DFT (r2SCAN) gives Ag₂BaSiSe₂Te₂ in Fmm2 (+2% [001] uniaxial strain) an average volume per atom of 29.5 Å3/atom.

hybrid DFT (HSE06) gives Cu2Al3 in P-3m1 (+0.8% biaxial strain in the (10-10) plane) a DOS within ~0.2 eV of EF of 0.190 states/eV per atom.

DFT (r2SCAN) predicts that Li₂NaCs₂Br₅ in P1 (-1.5% [100] uniaxial strain) has a hole effective mass mh* harmonically averaged over directions of 1.990 m_e.

DFT (LDA) gives antiperovskite InTi₃N (-1.6% [001] uniaxial strain) an average volume per atom of 14.0 Å3/atom.

DFT (r2SCAN) gives NiCoRu₃Si₅ in P4mm (pressure: 8 GPa) an average volume per atom of 11.4 Å3/atom.

DFT (r2SCAN) gives Rh₅Hf in Cmmm a DOS within ~0.2 eV of EF of 1.062 states/eV per atom.

PET-MAD-S 1.6+D3(BJ) (machine-learned potential) gives Zn₅Hg₂S₇ in I4̄m2 (-3% biaxial strain in (001), no Poisson relaxation) a total energy per atom referenced to zero strain of 18.96 meV/atom and a mean biaxial stress (tension positive) of -5.167 GPa.

Experimentally, unstrained Ca3SiO (Pnma) has a volume of 20.98 Å³/atom (diffraction). DFT (r2SCAN) predicts that orthorhombic inverse perovskite Ca₃SiO in Pnma (-2.25% [100] uniaxial strain) has an average volume per atom of 20.6 Å3/atom.

In the lab, CdTeMoO6 (tetragonal, P-421m) shows a band gap of 3.59 eV. r2SCANh gives CdTeMoO6 in P21212 a theoretical band gap Eg of 4.17 eV.

PBEsol+D3(BJ) predicts that GaAl₄NP₄ in Imm2 (+1% [001] uniaxial strain) has a hole effective mass mh* harmonically averaged over directions of 0.433 m_e.

DFT-PBEsol gives D022 vanadium trialuminide in I4/mmm ((110)-plane biaxial strain: -1%) a theoretical band gap Eg of 0.00 eV.

DFT-PBEsol predicts that strontium pyroborate in Immm has a hole effective mass mh* harmonically averaged over directions of 1.664 m_e.

DFT-PBEsol gives Mg₄Hg₃CdS₂Se₆ in Cm (+2% [010] uniaxial strain, lateral dimensions fixed) a theoretical band gap Eg of 0.22 eV.

rMS-RPBEl gives WTi₅C₂ in Pm (remark: doubtful: it includes the strain energy of another functional's geometry) an enthalpy of formation of -0.40 eV/atom.

HSE06+D3 gives C6H4F4Br2P2 in P-1 (at 3 GPa) a theoretical lowest direct bandgap of 3.742 eV.

rSCAN gives RbBiV2O6 in I-42m a net magnetic moment μ of 0.20 Bohr magnetons per atom.

DFT (r2SCAN) predicts that Zr2Ta2NbCo in C2/m has a mean distance between the cobalt site and the 6 closest atoms of 2.634 Å.

Experiment gives unstrained Bi3AgS5 (C2/m) a band gap of 0.6 eV (polycrystal, 295 K, diffuse reflectance absorption edge). AM05 gives pavonite (Bi₃AgS₅) ((100)-plane biaxial strain: +1.5%) a theoretical lowest direct bandgap of 0.498 eV.

As measured, TlTe (P42/nmc) has a volume of 31.97 Å³/atom (diffraction). MACE-MPA-0 (machine-learned potential) gives thallium monotelluride in I4/mcm an average volume per atom of 35.7 Å3/atom.

r2SCAN+D3(BJ) gives C₁₃H₁₇F₂N₅O₂Pt in P1̄ an incompressibility of 13 GPa.

As measured, IrV (P4/mmm) has a volume of 14.00 Å³/atom (diffraction). MACE-MPA-0 (machine-learned potential) predicts that L10 IrV in P4/mmm has an average volume per atom of 13.8 Å3/atom.

DFT (r2SCAN) gives AuAlS2 in P42/m a Debye temperature from elastic constants of 145.4 K.

r2SCAN+D3(BJ) predicts that titanium diselenide in R3̄m ((0001)-plane biaxial strain: +0.8%) has an average vF of 3.309 10⁵ m/s, a total energy per atom referenced to zero strain of 0.996 meV/atom and a mean biaxial stress (tension positive) of 1.116 GPa.

MACE-MPA-0 (machine-learned potential) gives Ga₂In₂YAs₅ in Immm an enthalpy of formation of -0.25 eV/atom.